B2 MgAg | LAK | elastic constant C44 49.45 GPa | Poisson's ratio (Hill average) 0.297 | longitudinal speed of sound in a polycrystal 4.101 km/s | transverse speed of sound in a polycrystal 2.202 km/s | elastic Debye temperature 273.9 K [lab value: C44 = 47.5 GPa (at 300 K, by ultrasonic pulse-echo, on a single crystal)]
L12 ScPd3 [Pm-3m] | DFT-PBEsol | elastic constant C44 96.74 GPa | Poisson's ratio (Hill average) 0.315 | longitudinal speed of sound in a polycrystal 5.171 km/s | transverse speed of sound in a polycrystal 2.688 km/s | elastic Debye temperature 360.4 K
WTaGe2Si2 [P4/mmm] | MACE-MPA-0 (machine-learned potential) | elastic constant C44 112.0 GPa | Poisson's ratio (Hill average) 0.232 | longitudinal speed of sound in a polycrystal 5.600 km/s | transverse speed of sound in a polycrystal 3.309 km/s | elastic Debye temperature 444.1 K
zinc-blende InP | DFT-PBEsol | elastic constant C44 43.28 GPa | Poisson's ratio (Hill average) 0.292 | Vickers hardness (empirical estimate) 4.873 GPa | longitudinal speed of sound in a polycrystal 4.796 km/s | transverse speed of sound in a polycrystal 2.599 km/s | elastic Debye temperature 294.0 K [lab value: C44 = 44.2 GPa (zinc blende, 300 K), Poisson's ratio = 0.36, Knoop hardness = 535 kgf/mm², or 5.25 GPa (zincblende, 300 K), longitudinal speed of sound = 5.13 km/s, transverse speed of sound = 3.1 km/s, Debye temperature = 420 K]
tetragonal MoRhCo2 [P4/mmm] | MACE-MPA-0 (machine-learned potential) | elastic constant C44 165.7 GPa | Poisson's ratio (Hill average) 0.268 | longitudinal speed of sound in a polycrystal 6.406 km/s | transverse speed of sound in a polycrystal 3.604 km/s | elastic Debye temperature 511.7 K
magnesite (MgCO3) [R-3c] | DFT-PBEsol | elastic constant C44 56.17 GPa | highest zone-centre vibration of the computed cell 1448 cm⁻¹ | Poisson's ratio (Hill average) 0.253 | longitudinal speed of sound in a polycrystal 8.214 km/s | transverse speed of sound in a polycrystal 4.724 km/s | elastic Debye temperature 743.2 K [lab value: C44 = 54.8 GPa (magnesite), Poisson's ratio = 0.251 (calcite type, 298 K, Hill average of single-crystal stiffnesses, ultrasonic pulse), longitudinal speed of sound = 8.2 km/s (magnesite), transverse speed of sound = 4.751 km/s (calcite type, 298 K, Hill average of single-crystal stiffnesses, ultrasonic pulse), Debye temperature = 746.8 K (single crystal, 298 K, from elastic constants, Hill average from single-crystal elastic constants, ultrasonic pulse)]
Rb [Im-3m] | DFT (LDA) | elastic constant C44 2.42 GPa | Poisson's ratio (Hill average) 0.380 [lab value: C44 = 1.64 GPa (single crystal, 298 K), Poisson's ratio = 0.292 (bcc)]
rhombohedral SrSi2 [R-3m] | PET-OMAD-S (machine-learned potential) | elastic constant C44 40.76 GPa | Poisson's ratio (Hill average) 0.214 | longitudinal speed of sound in a polycrystal 5.737 km/s | transverse speed of sound in a polycrystal 3.462 km/s | elastic Debye temperature 394.0 K [lab value: SrSi2 (P4332): Debye temperature = 380 K (polycrystal, from elastic constants, quoted from Hashimoto et al.)]
δ′-LiAl3 [Pm-3m] | PW91 | elastic constant C44 36.80 GPa | Poisson's ratio (Hill average) 0.238 | longitudinal speed of sound in a polycrystal 7.197 km/s | transverse speed of sound in a polycrystal 4.218 km/s | elastic Debye temperature 547.6 K
TiWMoAl [F-43m] | DFT-r2SCAN | elastic constant C44 106.5 GPa | Poisson's ratio (Hill average) 0.392
Au [Fm-3m] | DFT-PBE | elastic constant C44 27.46 GPa | Drude plasma energy (mean over directions) 8.765 eV | resistivity times mean free path, ρλ (mean over directions) 8.633 10⁻¹⁶ Ω m² | Poisson's ratio (Hill average) 0.435 | longitudinal speed of sound in a polycrystal 3.024 km/s | transverse speed of sound in a polycrystal 1.023 km/s [lab value: C44 = 42.3 GPa (single crystal, 298 K), plasma energy = 9 eV (approximate, Drude plasma energy), Poisson's ratio = 0.42, longitudinal speed of sound = 3.24 km/s (approximate), transverse speed of sound = 1200 m/s (293 K, hard drawn)]
chalcopyrite ZnSiAs2 [I-42d] | PET-OMAD-S (machine-learned potential) | elastic constant C44 57.77 GPa | Poisson's ratio (Hill average) 0.245 | longitudinal speed of sound in a polycrystal 5.235 km/s | transverse speed of sound in a polycrystal 3.042 km/s | elastic Debye temperature 362.0 K [lab value: Debye temperature = 347 K (calorimetric, specific heat)]
trigonal ordered In0.5Ga0.5N [P3m1] | PET-OMAD-S (machine-learned potential) | elastic constant C44 55.38 GPa | Poisson's ratio (Hill average) 0.307 | Vickers hardness (empirical estimate) 10.05 GPa | longitudinal speed of sound in a polycrystal 6.033 km/s | transverse speed of sound in a polycrystal 3.184 km/s | elastic Debye temperature 445.8 K
tetragonal HfTa2C3 [I4/mmm] | PET-OMAD-S (machine-learned potential) | elastic constant C44 119.9 GPa | Poisson's ratio (Hill average) 0.257 | longitudinal speed of sound in a polycrystal 5.943 km/s | transverse speed of sound in a polycrystal 3.400 km/s | elastic Debye temperature 501.1 K
tetragonal InAl2N2As [I-4m2] | PET-OMat-S (machine-learned potential) | elastic constant C44 71.70 GPa | Poisson's ratio (Hill average) 0.304 | Vickers hardness (empirical estimate) 7.500 GPa | longitudinal speed of sound in a polycrystal 6.119 km/s | transverse speed of sound in a polycrystal 3.249 km/s | elastic Debye temperature 429.1 K
B2 CaTl | DFT (LDA) | elastic constant C44 36.47 GPa | Poisson's ratio (Hill average) 0.282 | longitudinal speed of sound in a polycrystal 3.067 km/s | transverse speed of sound in a polycrystal 1.689 km/s | elastic Debye temperature 188.2 K
trigonal WMoB [P3m1] | PET-OMat-S (machine-learned potential) | elastic constant C44 123.3 GPa | Poisson's ratio (Hill average) 0.295 | longitudinal speed of sound in a polycrystal 5.865 km/s | transverse speed of sound in a polycrystal 3.162 km/s | elastic Debye temperature 447.1 K
tetragonal NiAl5 [P4/mmm] | SevenNet-l3i5 (machine-learned potential) | elastic constant C44 19.70 GPa | Poisson's ratio (Hill average) 0.377 | longitudinal speed of sound in a polycrystal 6.274 km/s | transverse speed of sound in a polycrystal 2.785 km/s | elastic Debye temperature 381.4 K
hawleyite (CdS) | DFT-PBEsol | elastic constant C44 26.08 GPa | Poisson's ratio (Hill average) 0.370 | longitudinal speed of sound in a polycrystal 4.185 km/s | transverse speed of sound in a polycrystal 1.903 km/s | elastic Debye temperature 218.9 K [lab value: CdS (P63mc): Poisson's ratio = 0.364 (isotropic average of measured elastic constants), longitudinal speed of sound = 4.25 km/s (single crystal, low temperature, resonant Brillouin scattering); CdS (hexagonal, class 6mm, P63mc): transverse speed of sound = 1800 m/s (piezoelectrically stiffened shear mode v4D); CdS (wurtzite, P63mc): Debye temperature = 219 K (0 K)]
rhombohedral TiMoVC2 [R3m] | PET-OMat-S (machine-learned potential) | elastic constant C44 88.97 GPa | Poisson's ratio (Hill average) 0.280 | longitudinal speed of sound in a polycrystal 7.660 km/s | transverse speed of sound in a polycrystal 4.233 km/s | elastic Debye temperature 627.2 K
geikielite (MgTiO3) [R-3] | PET-OMAD-S (machine-learned potential) | elastic constant C44 81.70 GPa | Poisson's ratio (Hill average) 0.279 | longitudinal speed of sound in a polycrystal 8.527 km/s | transverse speed of sound in a polycrystal 4.721 km/s | elastic Debye temperature 722.2 K [lab value: longitudinal speed of sound = 8.38 km/s (ilmenite structure, polycrystal), transverse speed of sound = 4.49 km/s (ilmenite structure, polycrystal), Debye temperature = 687 K (from elastic constants, from the density and sound velocities measured by Liebermann)]
AlB2-type ScB2 | PET-OMAD-S (machine-learned potential) | elastic constant C44 169.7 GPa | highest zone-centre vibration of the computed cell 766.5 cm⁻¹ | Poisson's ratio (Hill average) 0.120 | longitudinal speed of sound in a polycrystal 10.58 km/s | transverse speed of sound in a polycrystal 6.950 km/s | elastic Debye temperature 1058 K [lab value: Debye temperature = 790 K (calorimetric)]
chalcopyrite LiGaTe2 [I-42d] | DFT-PBEsol | elastic constant C44 18.40 GPa | Poisson's ratio (Hill average) 0.315 | longitudinal speed of sound in a polycrystal 3.131 km/s | transverse speed of sound in a polycrystal 1.626 km/s | elastic Debye temperature 175.6 K
tetragonal Li2CaPbO4 [I-42m] | DFT-PBEsol | elastic constant C44 22.43 GPa